RbBa2SbO in P4/mmm; MACE-MPA-0 (machine-learned potential); volume: 32.4 Å^3/atom
Cu2InGaTe2Se2 in P1; DFT (PBEsol); volume: 25.3 Å^3/atom
GaAlInB2N5 in Cm, under biaxial strain of -0.8% in the (001) plane; r2SCAN meta-GGA (remark: without LO-TO splitting); ω_max(Γ): 1012 cm⁻¹
CuCNSe in R3m; evGW0@r2SCAN; calculated lowest direct band-gap energy E_dir: 3.200 eV
ScIn3N4 in P-43m; GFN1-xTB (tight binding); volume: 12.7 Å^3/atom
ordered Ga2Al0.5In0.5NAs2 in P1; DFT (PBEsol); bulk modulus B0: 85 GPa
ordered Mg0.5Cd1.5Pd in P6/mmm, lattice fixed to that of MgPd2Zn3; HSE06 hybrid DFT (remark: without LO-TO splitting); ω_max(Γ): 355 cm⁻¹
ordered MgTe0.5Se0.5 in P4/mmm, superlattice period 1 + 1; r2SCAN meta-GGA; directional harmonic mean hole mass ⟨1/mh*⟩⁻¹: 0.379 mₑ
ordered Sr0.75Ca0.25AuAs in C2/m; PBEsol+D3(BJ) (remark: doubtful: it includes the strain energy of another functional's geometry); mixing enthalpy with respect to P63/mmc SrAuAs and P63/mmc CaAuAs: 4.112 meV/atom
RuAsTe in P21/c; HSE06 hybrid DFT; lowest optical-branch frequency at the BZ center (negative for an imaginary mode): 103.6 cm⁻¹
hexagonal C40 TiSi2; PET-OMat-S (machine-learned potential); volume: 14.2 Å^3/atom; vs experiment: TiSi2 (Fddd): volume = 14.14 Å³/atom (diffraction)
MgMn3SeTe3 in C2, lattice fixed to that of MgMn3STe3; PBEsol+DMFT; largest persistent d-electron local moment in the paramagnet: 4.771 μB; highest instantaneous on-site magnetic moment of the d electrons: 4.795 μB